Calculations on CrFeN2 [P3m1] with PBE (remark: doubtful) yield a ΔE_f of -0.20 eV/atom.

Calculations on SnSi7Ge8 [F-43m] with LDA yield a ΔE_f of 0.04 eV/atom.

Calculations on Pa₄S₇O [P-43m, no. 215] with LDA (remark: doubtful: it includes the strain energy of another functional's geometry) yield a ΔE_f of -1.89 eV/atom.

With PBEsol, we obtain for GaScY₂N₄ [R3m, no. 160] a ΔE_f of -1.39 eV/atom.

With rSCAN, we obtain for Sr3Ca3Hg4 [Amm2] (remark: doubtful: it includes the strain energy of another functional's geometry) a ΔE_f of -0.49 eV/atom.

Calculations on CdCoIrSi [P4mm, no. 99] with PBEsol yield a ΔE_f of -0.33 eV/atom.

With PET-OMAD-S+D3(BJ) (machine-learned potential), we obtain for Sb₈Se₅S₇ [Pm, no. 6] a ΔE_f of -0.35 eV/atom.

Calculations on LiNaS₃ [Cmc2₁, no. 36] with PBE (remark: doubtful: it includes the strain energy of another functional's geometry) yield a ΔE_f of -0.68 eV/atom.

As measured, TiSi (Pnma) has a formation enthalpy of -143 kJ/mol (mass spectrometry). With PBEsol, we obtain for TiSi [Cmmm, no. 65] a ΔE_f of -0.62 eV/atom.

With r2SCAN, we obtain for Mg₃Cs₃Br₇Cl₂ [C2/m, no. 12] a ΔE_f of -2.06 eV/atom.

With PET-OMat-S (machine-learned potential), we obtain for In4PbTe3 [I4/mcm] a ΔE_f of -0.25 eV/atom.

Calculations on chalcopyrite MgSiN₂ [I-42d, no. 122] with PET-OMAD-S (machine-learned potential) yield a ΔE_f of -1.28 eV/atom.

Calculations on V₂TiHfSi₈ [Cm, no. 8] with PBEsol (remark: doubtful: it includes the strain energy of another functional's geometry) yield a ΔE_f of -0.49 eV/atom.

With rev-vdW-DF2, we obtain for GeSi₂N₄ [P2₁/m, no. 11] (remark: doubtful: it includes the strain energy of another functional's geometry) a ΔE_f of -0.79 eV/atom.

Calculations on a 2D sheet of Sb₄SeS₅ with PBEsol yield a ΔE_f of -0.25 eV/atom.

With PET-OMAD-S (machine-learned potential), we obtain for Mg₁₂As₆BiP [R-3m, no. 166] a ΔE_f of -0.39 eV/atom.

With MACE-MPA-0 (machine-learned potential), we obtain for TiCrH [Amm2] a ΔE_f of -0.06 eV/atom.

With r²SCAN+D3(BJ), we obtain for a 2D sheet of alpha-SnO (layer number N = 1) (remark: doubtful: it includes the strain energy of another functional's geometry) a ΔE_f of -1.32 eV/atom.

When NiH (Fm-3m) is measured, the formation enthalpy is -4.4 kJ/mol. Calculations on NiH [Fm-3m] with PBEsol yield a ΔE_f of -0.15 eV/atom.

With PBEsol, we obtain for Ba8HfZrO12 [R-3] a ΔE_f of -2.94 eV/atom.

Calculations on ZnSiN2 [P3m1] with PBE+D3 (remark: doubtful: it includes the strain energy of another functional's geometry) yield a ΔE_f of -0.49 eV/atom.

Calculations on AlWN₂ [P3m1, no. 156] with PBEsol yield a ΔE_f of -0.73 eV/atom.

Calculations on Bi₂Ni₂HfSr [R3m, no. 160] with revTPSS (remark: doubtful: it includes the strain energy of another functional's geometry) yield a ΔE_f of -0.39 eV/atom.

With r²SCAN+D3(BJ)+SOC, we obtain for MoWTe₄ [Pmn2₁, no. 31] (remark: doubtful: it includes the strain energy of another functional's geometry) a ΔE_f of -0.18 eV/atom.

Calculations on Ga₂AsCl [Pmn2₁, no. 31] with PET-OMAD-S (machine-learned potential) yield a ΔE_f of -0.40 eV/atom.

Calculations on Pd₃AgCo₄ [R-3m, no. 166] with PBEsol yield a ΔE_f of 0.21 eV/atom.

With LAK, we obtain for Nb₂Ta₂NaK₃O₁₂ [P-4m2, no. 115] (remark: doubtful: it includes the strain energy of another functional's geometry) a ΔE_f of -2.94 eV/atom.

With PBE, we obtain for SnGe4 [C2/m] (remark: doubtful: it includes the strain energy of another functional's geometry) a ΔE_f of 0.04 eV/atom.

Calculations on CuAu₂Pt₃ [C2/m, no. 12] with PBEsol yield a ΔE_f of -0.04 eV/atom.

Calculations on HfSnS2Se2 [P2/m] with PBE+D3(BJ) yield a ΔE_f of -0.90 eV/atom.

With PBEsol, we obtain for ScIn3Al2N6 [Cm] a ΔE_f of -0.74 eV/atom.

Calculations on HgGeSb2 [R3m] with PBEsol yield a ΔE_f of 0.17 eV/atom.